Computed values

With GLLB-SC, we obtain for the barium silver tin sulfide BaAg₂SnS₄ in No. 23 a reciprocal of the direction-averaged inverse hole effective mass of 0.509 mₑ.

With GLLB-SC, we obtain for ordered ZnS₀.₅Te₀.₅ in No. 160 (+1.6% biaxial strain in the (0001) plane) a reciprocal of the direction-averaged inverse hole effective mass of 0.253 mₑ.

In the lab, unstrained SnSe2 (P-3m1) shows a volume of 25.74 Å³/atom (diffraction). Calculations on 1T-tin diselenide (-1% biaxial strain in the (0001) plane) with vdW-DF yield an average volume per atom of 30.0 A^3/atom.

With MACE-MPA-0 (machine-learned potential), we obtain for the ruthenium cobalt silicide RuCo₃Si₄ in No. 146 (-2% biaxial strain in the (0001) plane) an E_strain of 12.17 meV per atom and an average in-plane normal stress (+ tensile, − compressive) of -8.777 GPa.